{"formula": "In2Ga3AlSb6", "sg": "P3m1", "xc": "PBE0", "remark": "doubtful: the step to a band edge, which was taken from another method's bands, may not hold here", "calculated band gap [eV]": 0.9}
{"formula": "Ga3AlO6", "sg": "Cm", "case": "-1.6% uniaxial strain along [010]", "xc": "PBEsol+D3", "hole mass (harmonic mean over directions) [m_e]": 3.362}
{"formula": "Ta2CS", "sg": "#166", "case": "-3.6% biaxial strain parallel to (10-10)", "xc": "PET-OMAD-S (machine-learned potential)", "lowest optical phonon at the zone centre (negative if imaginary) [cm⁻¹]": 145.8}
{"formula": "TaTi2C2Si", "sg": "#156", "xc": "MACE-MPA-0 (machine-learned potential)", "volume [Å³ per atom]": 12}
{"formula": "Zn2ZrTiO6", "sg": "#12", "xc": "PBE", "calculated band gap [eV]": 2.3}
{"formula": "LaBi2FeO6", "sg": "#146", "xc": "PET-OMat-S (machine-learned potential)", "remark": "without LO-TO splitting", "highest zone-center phonon frequency [cm⁻¹]": 554}
{"formula": "ordered In0.75Ga0.25P", "sg": "#8", "xc": "r2SCAN", "calculated band gap [eV]": 0.9, "experimental value": "In0.75Ga0.25P (P63mc): band gap = 1.6 eV (nanostructure, 10 K, photoluminescence assigned to band-to-band emission)"}
{"formula": "delafossite CuInO2", "sg": "#166", "case": "-1% biaxial strain parallel to (10-10)", "xc": "PBEsol", "energy relative to the unstrained cell [meV/atom]": 2.606, "mean in-plane stress, positive in tension [GPa]": -2.776}
{"formula": "R8 Ge", "xc": "GFN1-xTB (tight binding)", "elastic constant C44 [GPa]": 34.46, "Poisson's ratio (Hill average)": 0.260, "Vickers hardness (empirical estimate) [GPa]": 5.164, "longitudinal speed of sound in a polycrystal [km/s]": 4.427, "transverse speed of sound in a polycrystal [km/s]": 2.522, "elastic Debye temperature [K]": 295.9, "experimental value": "Ge (Fd-3m): Knoop hardness = 7.65 GPa, longitudinal speed of sound = 5.5 km/s (single crystal), transverse speed of sound = 3.26 km/s; Ge (cubic, Fd-3m): Poisson's ratio = 0.278; Ge (phase not stated): Debye temperature = 366 K (1 to 4 K, calorimetric)"}
{"formula": "CuHFCl", "sg": "#160", "xc": "LDA", "remark": "doubtful", "hole mass (harmonic mean over directions) [m_e]": 0.797}
{"formula": "ordered Zr0.5Ti0.5O2", "sg": "#65", "case": "uniaxial strain ∥ [001]: -1.5%", "xc": "PBE", "remark": "without LO-TO splitting", "highest zone-center phonon frequency [cm⁻¹]": 764, "experimental value": "unstrained Zr0.5Ti0.5O2 (alloy, Pbcn): highest zone-centre phonon = 799 cm⁻¹ (Raman spectroscopy)"}
{"formula": "ordered MoS1.5Se0.5", "sg": "#156", "xc": "LDA", "volume [Å³ per atom]": 17}